SrMgSnSe4 in Fdd2 / DFT-r2SCAN / lattice parameter along the a axis: 21.968 angstrom / lattice parameter b: 22.122 angstrom / cell length c: 13.489 angstrom; vs experiment: a = 21.76, b = 21.858, c = 13.406 Å (293 K, diffraction, on the paper's own axes)
1T-titanium diselenide in P3̄m1 / r2SCAN+rVV10 / atomization energy per atom: 4.74 eV atom⁻¹; vs experiment: cohesive energy 4.49 eV per atom (heats of formation)
Lu5In3 in P63/mcm / r2SCAN+rVV10 / atomization energy per atom: 4.31 eV atom⁻¹
BeAlSiO4(OH) in P21/c / PBE0 (remark: of the electrons alone, at long wavelengths) / refraction index: 1.64 / Δn: 0.0195; vs experiment: refractive index 1.665 (euclase, single crystal, at 589 nm, mean of principal indices), size of the birefringence 0.019 (euclase, single crystal, at 589 nm)
low-barium disilicate / r2SCAN0 / formation energy per atom: -3.2 eV atom⁻¹; vs experiment: formation enthalpy -2553.1 kJ/mol (298 K)
Ba3MgNb2O9 in P-3m1 / revPBE / formation energy per atom: -2.8 eV atom⁻¹
zinc-blende HgSe in F-43m / DFT (LDA) / C33: 68.1 GPa / C44: 23.3 GPa / C66: 23.3 GPa; vs experiment: C44 22 GPa (cubic)
B1 cesium fluoride / DFT (LDA) / formation energy per atom: -2.9 eV atom⁻¹; vs experiment: formation enthalpy -131.67 kcal/mol (298 K)
Tl-2212 in I4/mmm / revTPSS / lattice parameter along the a axis: 3.844 angstrom / cell length c: 29.890 angstrom; vs experiment: a = 3.855, c = 29.318 Å (tetragonal)
lanthanum copper manganese sulfide La₄Cu₆MnS₁₀ in P1̄, with r2SCAN cell and atomic positions / r2SCANh / calculated energy gap: 2.4 eV
CdSb-type zinc monoantimonide / rVV10 / C33: 82.4 GPa / C44: 18.5 GPa / C66: 28.1 GPa
C-type yttria / LAK / lattice parameter along the a axis: 10.699 angstrom; vs experiment: a = 10.61 Å (cubic bixbyite, ceramic, 300 K, XRD)